Calculated properties

DFT-r2SCAN predicts that layered hexagonal MoMgN2 (under uniaxial strain of -1% in the [0001] direction) has a cell length a of 2.915 angstrom, a cell parameter along the c axis of 10.41 angstrom, a mass density of 6.427 g/cm³, a mean nearest-neighbour distance of 2.122 angstrom, a minimum first-shell distance around Mg of 2.138 angstrom and a longest Mg–X distance (X = first-shell neighbor) of 2.138 angstrom. In the lab, unstrained MoMgN2 (P63/mmc) shows a = 2.911, c = 10.55 Å (powder XRD).